Crystal	Space group	Case	Method	Remark	Result	lab value
Cu: the Cu(111) surface with 2 C and 3 O added, structure 795037	-	-	our DFT code (PBEsol)	-	E_rel (start = 0) -1.10 eV	-
F–Si–O–Si(CH₂)(O)–F surface dimer (strain ε = +1%)	-	-	GGA-PBE	-	strain and steric energy 1.17 eV per dimer; E_ion 5.79 eV	-
elpasolite Cs₂NaTbCl₆	-	-	r²SCAN	4f levels left out	theoretical E_g (direct) 5.73 eV	-
Ba4 O9 Ta2	P6̄, #174	-	HSE	-	theoretical E_g 4.85 eV	-
Ba1 La1 Pt1	Cmcm, #63	(010) facet	GGA-PBE	-	work function φ 2.23 eV	-
Li2SiO3	Cmc21	(100) surface	r²SCAN	-	specific surface energy 0.69 J m-2	-
Nb2 Se1	I4/mmm, #139	-	optB86b-vdW	-	formation energy per atom -0.51 eV atom⁻¹	-
ordered Ba₀.₅Sr₀.₅ZrO₃	Fm3̄m, #225	-	diffusion Monte Carlo on cohesion (with LDA's fixed nodes, against r2SCAN+rVV10)	-	diffusion Monte Carlo correction to the cohesive energy -0.22 eV atom⁻¹	-
Ba1 Cd1 F6 Rb2	P2₁, #4	-	r²SCAN	-	formation energy per atom -3.14 eV atom⁻¹	-
Au1 Hf2 Ir5	P4/mmm, #123	(112) facet	r²SCAN	-	specific surface energy 2.47 J m-2	-
Ga1 H2 Na1	P3₁21, #152	-	r²SCAN	-	formation energy per atom -0.19 eV atom⁻¹	-
Ge3 Sr5	I4/mcm, #140	-	GGA-PBE	-	cell volume per atom 33.2 Å³/atom	volume 32.61 Å³/atom (298 K, diffraction)
ordered CrTe₀.₅Se₀.₅	P4/mmm, #123	-	r²SCAN	-	net magnetization 2.00 μB/atom	-
C1 Cl1 Gd2	R3̄m, #166	-	r²SCAN	the magnetic order is undecided	net magnetization 3.66 μB/atom	-
Ac2 Bi1 Br2	R3̄m, #166	-	vdW-DF3-opt2	-	cell volume per atom 37.9 Å³/atom	-
O7 P2 Sr2	C2/c, #15	-	PBEsol ΔSCF	-	ΔE_Stokes(Ce³⁺) 0.34 eV	-
wurtzite BAs	P6₃mc, #186	H at an interstitial site	the study of a defect (r2SCAN, against HSE06's band edges)	-	ΔH_f of the defect at E_F = E_VBM + E_g/2 in its most favorable growth limit 2.68 eV	-
chalcopyrite ZnSiP2	I-42d	-	HSE06+D3	-	theoretical E_g 1.92 eV	band gap 2.15 eV (chalcopyrite, single crystal, 77 K, pseudodirect, lowest of three valence bands, polarized optical absorption)
Rh3In7	Im-3m	(110) surface	r²SCAN	-	specific surface energy 0.90 J m-2	-
Ir2 Sb2 Th1 Zr1	R3m, #160	-	r2SCAN+D4	-	formation energy per atom -1.05 eV atom⁻¹	-
Si: silicon with 1 B, 1 P and 1 H added, and 1 Si removed, in charge state +1, structure 6d7da7	-	-	r²SCAN	-	E_rel (start = 0) -1.49 eV	-
Heusler Ru₂TiSi	-	(331) facet	r²SCAN	-	work function φ 4.03 eV	-
V6Au2Al2C3	P-3m1	-	r²SCAN	-	net magnetization 0.00 μB/atom	-
WSe₂ with Nb impurities at 10^20.6 cm⁻³, grown at 1100 °C under conditions corresponding to 0.76 on a scale from anion-poor (0) to anion-rich (1)	-	-	VASP (PBEsol with hybrid band edges)	-	log10 p (cm^-3) 20.60; base-10 logarithm of the equilibrium solubility in cm⁻³ 20.83; supersaturation Δμ -0.152 eV	-
Os2 Y1	Fd3̄m, #227	(111) facet	GGA-PBE	-	specific surface energy 2.01 J m-2	-
Hg3MoO6	R-3	-	r2SCAN+rVV10	-	cell volume per atom 13.9 Å³/atom	-
RbPb2Cl5	I4/mcm	-	r2SCAN+rVV10	-	formation energy per atom -1.69 eV atom⁻¹	-
F4 Ga1 Tl1	C2/c, #15	-	DD-r2SCANH with spin-orbit coupling	-	excess of the smallest direct bandgap over the fundamental bandgap at the DD-r2SCANH level 0.00 eV	-
Au3 Cs1 Sn4	P3̄m1, #164	-	GGA-PBE	-	cell volume per atom 29.5 Å³/atom	-
Al1 C1 O1 Sc1	P6₃mc, #186	-	r2SCAN+rVV10	-	cell volume per atom 11.5 Å³/atom	Al1 C1 O1 Sc1 (R-3m): volume 11.55 Å³/atom (293 K, diffraction)
La2MgZrO6	P21/c	-	r²SCAN	-	volumetric mass density 6.13 g/cc; decomposition energy (negative if stable) 4 meV/atom; atomization energy per atom 6.83 eV atom⁻¹	-
YRh2B2C	I4/mmm	-	r²SCAN	-	formation energy per atom -0.67 eV atom⁻¹	-